DFT results

| Compound | Space group | System | Functional | Average volume per atom [Å³/atom] | lab value |
|---|---|---|---|---|---|
| W2Mo2SSe7 | Cm | +1.5% biaxial strain in the (100) plane | CHGNet 0.3.0+D3(BJ) (machine-learned potential) | 20 | - |
| EuZnTe2 | R-3m | - | PBE | 30 | - |
| GaAl4PAs4 | R3m | +2% biaxial strain in the (0001) plane | GFN1-xTB (tight binding) | 23 | - |
| monoclinic SnSi7 | P21/m, no. 11 | uniaxial strain ε = +0.8% along [001] | LDA | 21 | - |
| orthorhombic Ti2W5 | Fmmm, no. 69 | uniaxial strain ε = +1% along [100] | PBEsol | 16 | - |
| LiF | Fm-3m | +0.8% uniaxial strain along [001] | r2SCAN+D4 | 8 | unstrained LiF (Fm-3m): volume = 8.17 Å³/atom (diffraction) |
| rhombohedral LaYGa2O6 | R32, no. 155 | at a pressure of 5 GPa | PBE | 11 | - |
| tetragonal Sr2AsF | P4/mmm, no. 123 | - | SevenNet-l3i5 (machine-learned potential) | 27 | - |